First-principles data

PBE run on cubic scandium nitride finished: Voigt–Reuss–Hill shear modulus = 155.0 GPa, VRH-averaged elastic modulus E = 369.2 GPa, second-order elastic constant C11 = 386.8 GPa, second-order elastic constant C12 = 104.9 GPa, second-order elastic constant C44 = 165.2 GPa, polycrystalline Poisson's ratio ν (Hill average) = 0.191
PET-OMat-S (machine-learned potential) run on scandium gallium aluminum nitride (ScGa₂AlN₄) in P-42m, No. 111 finished: Voigt–Reuss–Hill shear modulus = 75.98 GPa, VRH-averaged elastic modulus E = 196.8 GPa, second-order elastic constant C11 = 228.0 GPa, second-order elastic constant C12 = 128.7 GPa, second-order elastic constant C13 = 125.1 GPa, second-order elastic constant C33 = 224.1 GPa
PBEsol run on Ba2ScSbO6 in P4/mmm finished: Voigt–Reuss–Hill shear modulus = 94.30 GPa, VRH-averaged elastic modulus E = 231.8 GPa, second-order elastic constant C11 = 286.4 GPa, second-order elastic constant C12 = 79.92 GPa, second-order elastic constant C13 = 74.57 GPa
MACE-MPA-0 (machine-learned potential) run on intermetallic FeCo₂Ni₄Zn in Pmm2, No. 25 finished: Voigt–Reuss–Hill shear modulus = 82.58 GPa, VRH-averaged elastic modulus E = 215.1 GPa, polycrystalline Poisson's ratio ν (Hill average) = 0.302, longitudinal wave velocity of the polycrystalline aggregate = 5.800 km/s, speed of sound (shear waves, polycrystal) = 3.089 km/s, Θ_D (elastic) = 457.0 K
PET-OMat-S (machine-learned potential) run on intermetallic RuNiAl₄ in R-3m, No. 166 finished: Voigt–Reuss–Hill shear modulus = 36.77 GPa, VRH-averaged elastic modulus E = 99.64 GPa, second-order elastic constant C11 = 161.4 GPa, second-order elastic constant C12 = 90.18 GPa, second-order elastic constant C13 = 88.70 GPa, second-order elastic constant C33 = 172.9 GPa
Stillinger-Weber (force field) run on ordered ZnSe₀.₂₅Te₀.₇₅ in R3m, No. 160 finished: Voigt–Reuss–Hill shear modulus = 25.80 GPa, VRH-averaged elastic modulus E = 68.27 GPa, second-order elastic constant C11 = 103.1 GPa, second-order elastic constant C12 = 49.37 GPa, second-order elastic constant C13 = 43.04 GPa, second-order elastic constant C33 = 101.3 GPa
MEAM (force field) run on MnFe2Ni9 in Cmmm finished: Voigt–Reuss–Hill shear modulus = 84.26 GPa, VRH-averaged elastic modulus E = 219.1 GPa, polycrystalline Poisson's ratio ν (Hill average) = 0.300, longitudinal wave velocity of the polycrystalline aggregate = 5.877 km/s, speed of sound (shear waves, polycrystal) = 3.141 km/s, Θ_D (elastic) = 466.1 K
SevenNet-l3i5 (machine-learned potential) run on Cs3P in Fm-3m, at 2 GPa finished: Voigt–Reuss–Hill shear modulus = 7.11 GPa, VRH-averaged elastic modulus E = 19.39 GPa, second-order elastic constant C11 = 26.27 GPa, second-order elastic constant C12 = 22.25 GPa, second-order elastic constant C44 = 15.38 GPa, polycrystalline Poisson's ratio ν (Hill average) = 0.363
PBE run on wurtzite gallium nitride in P6₃mc, No. 186 finished: Voigt–Reuss–Hill shear modulus = 104.5 GPa, VRH-averaged elastic modulus E = 260.3 GPa, second-order elastic constant C11 = 323.1 GPa, second-order elastic constant C12 = 111.1 GPa, second-order elastic constant C13 = 77.90 GPa; vs experiment: shear modulus = 118 GPa, Young's modulus = 294 GPa, C11 = 390 GPa (single crystal, 300 K), C12 = 145 GPa (298 K), C13 = 106 GPa (single crystal, 300 K)
SevenNet-0 (machine-learned potential) run on sodium nickel vanadium oxide (Na₂NiVO₄) in C2/m, No. 12 finished: Voigt–Reuss–Hill shear modulus = 51.39 GPa, VRH-averaged elastic modulus E = 132.1 GPa
MACE-MPA-0 (machine-learned potential) run on fluorite-type PtSn2 in Fm-3m finished: Voigt–Reuss–Hill shear modulus = 23.66 GPa, VRH-averaged elastic modulus E = 64.86 GPa, second-order elastic constant C11 = 132.1 GPa, second-order elastic constant C12 = 59.41 GPa, second-order elastic constant C44 = 17.63 GPa
PBE run on wurtzite indium phosphide in P6₃mc, No. 186 finished: Voigt–Reuss–Hill shear modulus = 30.55 GPa, VRH-averaged elastic modulus E = 78.23 GPa, second-order elastic constant C11 = 103.5 GPa, second-order elastic constant C12 = 42.23 GPa, second-order elastic constant C13 = 31.03 GPa; vs experiment: InP (F-43m): shear modulus = 33 GPa, Young's modulus = 95 GPa (polycrystal)
EAM (force field) run on intermetallic TiCuW₂ in R3m, No. 160 finished: Voigt–Reuss–Hill shear modulus = 45.49 GPa, VRH-averaged elastic modulus E = 121.3 GPa, second-order elastic constant C11 = 210.8 GPa, second-order elastic constant C12 = 94.43 GPa, second-order elastic constant C13 = 69.51 GPa, second-order elastic constant C33 = 207.5 GPa
Stillinger-Weber (force field) run on ordered HgSe₀.₈Te₀.₂ in Imm2, No. 44 finished: Voigt–Reuss–Hill shear modulus = 17.51 GPa, VRH-averaged elastic modulus E = 46.96 GPa, polycrystalline Poisson's ratio ν (Hill average) = 0.341, longitudinal wave velocity of the polycrystalline aggregate = 2.970 km/s, speed of sound (shear waves, polycrystal) = 1.459 km/s, Θ_D (elastic) = 158.4 K
GFN1-xTB (tight binding) run on indium gallium nitride (In₅GaN₆) in R3, No. 146 finished: Voigt–Reuss–Hill shear modulus = 31.77 GPa, VRH-averaged elastic modulus E = 84.20 GPa, second-order elastic constant C11 = 125.7 GPa, second-order elastic constant C12 = 58.68 GPa, second-order elastic constant C13 = 52.50 GPa, second-order elastic constant C33 = 143.5 GPa
PET-OMAD-S (machine-learned potential) run on Ga2NP in P-4m2 finished: Voigt–Reuss–Hill shear modulus = 63.62 GPa, VRH-averaged elastic modulus E = 161.0 GPa, second-order elastic constant C11 = 220.8 GPa, second-order elastic constant C12 = 37.20 GPa, second-order elastic constant C13 = 87.35 GPa, second-order elastic constant C33 = 163.0 GPa
LDA run on ordered Ga₀.₅Al₀.₅P in R3m, No. 160 finished: Voigt–Reuss–Hill shear modulus = 50.85 GPa, VRH-averaged elastic modulus E = 126.3 GPa, second-order elastic constant C11 = 155.1 GPa, second-order elastic constant C12 = 48.26 GPa, second-order elastic constant C13 = 34.55 GPa
PET-OMat-S (machine-learned potential) run on intermetallic Nb₂RhGa in Pmmm, No. 47 finished: Voigt–Reuss–Hill shear modulus = 68.26 GPa, VRH-averaged elastic modulus E = 181.0 GPa, polycrystalline Poisson's ratio ν (Hill average) = 0.326, longitudinal wave velocity of the polycrystalline aggregate = 5.371 km/s, speed of sound (shear waves, polycrystal) = 2.729 km/s, Θ_D (elastic) = 359.6 K
rev-vdW-DF2 run on rutile GeO2 in P42/mnm finished: Voigt–Reuss–Hill shear modulus = 128.6 GPa, VRH-averaged elastic modulus E = 318.0 GPa, second-order elastic constant C11 = 274.0 GPa, second-order elastic constant C12 = 133.0 GPa, second-order elastic constant C13 = 144.6 GPa; vs experiment: shear modulus = 150.9 GPa (rutile, 293 K, Hill average of single-crystal elastic constants, ultrasonic pulse), Young's modulus = 378 GPa (tetragonal, isotropic average), C11 = 337.2 GPa (rutile structure, 298 K), C12 = 188.2 GPa (single crystal, ultrasonics), C13 = 187.4 GPa (rutile structure, 298 K)
EAM (force field) run on intermetallic Fe₂PtCo in Pmm2, No. 25 finished: Voigt–Reuss–Hill shear modulus = 42.04 GPa, VRH-averaged elastic modulus E = 116.6 GPa, polycrystalline Poisson's ratio ν (Hill average) = 0.387, longitudinal wave velocity of the polycrystalline aggregate = 4.225 km/s, speed of sound (shear waves, polycrystal) = 1.814 km/s, Θ_D (elastic) = 267.4 K
EAM (force field) run on intermetallic Fe₂PtNi₅ in Pmmm, No. 47 finished: Voigt–Reuss–Hill shear modulus = 63.23 GPa, VRH-averaged elastic modulus E = 169.3 GPa, polycrystalline Poisson's ratio ν (Hill average) = 0.339, longitudinal wave velocity of the polycrystalline aggregate = 4.846 km/s, speed of sound (shear waves, polycrystal) = 2.394 km/s, Θ_D (elastic) = 356.6 K
PET-MAD-S 1.6 (machine-learned potential) run on BaHfPBi in R3m finished: Voigt–Reuss–Hill shear modulus = 36.68 GPa, VRH-averaged elastic modulus E = 90.44 GPa, second-order elastic constant C11 = 95.42 GPa, second-order elastic constant C12 = 18.83 GPa, second-order elastic constant C13 = 44.35 GPa, second-order elastic constant C33 = 113.1 GPa
PBE run on antiperovskite BPbSc₃ finished: Voigt–Reuss–Hill shear modulus = 65.53 GPa, VRH-averaged elastic modulus E = 153.9 GPa, second-order elastic constant C11 = 183.1 GPa, second-order elastic constant C12 = 26.51 GPa, second-order elastic constant C44 = 58.16 GPa, polycrystalline Poisson's ratio ν (Hill average) = 0.174
PET-MAD-S 1.6 (machine-learned potential) run on wurtzite Si₀.₅Ge₀.₅ finished: Voigt–Reuss–Hill shear modulus = 48.92 GPa, VRH-averaged elastic modulus E = 122.0 GPa, relative energy E_rel (reference: Pmma structure) = 23.74 meV atom⁻¹